Computed values

Formula; Symmetry; Case; measured; Method; Remark; Result
γ-titanium aluminide; -; -; -; r2SCAN; -; mean atomic volume 16.1 Å³/atom
Si6Ge2CSn3; Cm; -; -; SevenNet-0 (machine-learned potential); doubtful: it relaxed to a cell whose proportions differ from the given one's by over 8%; enthalpy of formation 0.27 eV atom⁻¹
Zn2CdS3; Cmc2_1, No. 36; -; -; PBE0; -; theoretical band-gap energy 3.54 eV
wurtzite CuCl; P63mc; (11-20) surface, 3.8 Å film; -; PBE+D3(BJ); doubtful: it includes the strain energy of another functional's geometry; E_surf 0.25 J/m^2
ScGa3Al2N6; P3m1, No. 156; neutral nitrogen vacancy (site 6 of 6), 36-atom simulation cell; -; LDA; doubtful: the moment doesn't fit the electron count, so bands are partly filled on this k-mesh; "net spin magnetisation per cell 0.671 μB; largest single-site spin moment (m_max) 0.035 μB"
TiTaRu4Al2; R-3m, No. 166; -; -; PBEsol; -; "N(E) within ~0.2 eV of EF 0.555 states/eV per atom; arithmetic mean of the Voigt and Reuss shear moduli 112.8 GPa; VRH Young's modulus 293.0 GPa; single-crystal elastic constant C11 393.4 GPa; single-crystal elastic constant C12 167.5 GPa; single-crystal elastic constant C13 166.4 GPa"
Zn2CdSb2P4; P-42m; -; -; PBE; -; "density 4.497 g/cm^3; average nearest-neighbour interatomic distance 2.603 Å; unit-cell parameter a 6.018 Å; cell length c 6.226 Å; average distance from Zn to its 4 nearest neighbors 2.566 Å; average distance from Cd to its 4 nearest neighbors 2.750 Å"
T2-MgAl2C2; -; -; volume 11.49 Å³/atom (298 K, diffraction); PBE; -; mean atomic volume 11.6 Å³/atom